DFT results

spinel zinc gallium oxide by AM05 (remark: without LO-TO splitting) -> highest zone-center phonon 695 cm-1 [experimental value: highest zone-centre phonon 706 cm⁻¹ (powder, Raman)]
Na2V2Br5Cl in Amm2 by DFT (PBEsol) (remark: not the ground state; without LO-TO splitting) -> highest zone-center phonon 306 cm-1
Ti3AuN in Pm-3m, +1% biaxial strain in the (001) plane by r2SCAN+D3(BJ)-ATM -> volume 14 Å³/atom
Ga4SbAs3 in P-43m by LC-ωPBE -> volume 23 Å³/atom